DFT results

Al$_2$CoNi (No. 123) | SevenNet-l3i5 (machine-learned potential) | mean atomic volume: 11.9 A^3/atom
Ca2TiSnO6 (R3) | MACE-MPA-0+D3(BJ) (machine-learned potential) | mean atomic volume: 12.9 A^3/atom
Mg$_3$Cd (No. 221) | LDA | mean atomic volume: 20.4 A^3/atom
Cl6Cs2Ir (Fm-3m) | PBEsol | mean atomic volume: 28.9 A^3/atom
Lu2AgCuS4 (Pm) | RPBE | mean atomic volume: 22.4 A^3/atom
Pb$_4$SSe$_3$ (No. 12) | PBE | mean atomic volume: 29.8 A^3/atom
In2NAs (P3m1) | PET-OMat-S (machine-learned potential) | mean atomic volume: 22.3 A^3/atom
AgCrSeTe (Cm) | PBEsol | mean atomic volume: 23.0 A^3/atom
YSc$_2$N$_3$ (No. 63) | r2SCAN+D3(BJ)-ATM | mean atomic volume: 12.4 A^3/atom
α-BeCl$_2$ | r2SCAN+D3(BJ) | mean atomic volume: 21.6 A^3/atom [expt.: volume 22.58 Å³/atom (diffraction)]
InGaZnO$_4$ (No. 74) | MACE-MPA-0+D3(BJ) (machine-learned potential) | mean atomic volume: 11.8 A^3/atom
cubic AlP | PBE | mean atomic volume: 20.9 A^3/atom
SnCaZn2Hf4O12 (Immm) | PBEsol | mean atomic volume: 12.2 A^3/atom
ZrGe$_2$O$_6$ (No. 21) | PBE | mean atomic volume: 19.9 A^3/atom
c-Si | r2SCAN | mean atomic volume: 20.2 A^3/atom [expt.: volume 20.02 Å³/atom (298 K, diffraction)]
In$_6$TeSe$_2$S$_3$ (No. 8) | PET-MAD-S 1.6+D3(BJ) (machine-learned potential) | mean atomic volume: 28.8 A^3/atom
BNbO4 (I41/amd) | PBEsol | mean atomic volume: 8.8 A^3/atom [expt.: volume 8.81 Å³/atom (diffraction)]
KAsF$_6$ (No. 148) | PBEsol | mean atomic volume: 14.3 A^3/atom [expt.: volume 14.17 Å³/atom (291 K, diffraction)]
Al$_5$As$_3$Sb$_2$ (No. 5) | MACE-MPA-0 (machine-learned potential) | mean atomic volume: 25.6 A^3/atom
BaSrHf2O6 (Cmmm) | PBEsol+U | mean atomic volume: 14.0 A^3/atom
HgCdSeS (No. 25) | Stillinger-Weber (force field) | mean atomic volume: 26.4 A^3/atom
rutile OsO$_2$ | MACE-MPA-0 (machine-learned potential) | mean atomic volume: 10.9 A^3/atom [expt.: volume 10.75 Å³/atom (diffraction)]
Cu$_6$AlSn (No. 25) | LDA | mean atomic volume: 12.4 A^3/atom
RuCoNiGe$_6$ (No. 156) | PBE | mean atomic volume: 16.1 A^3/atom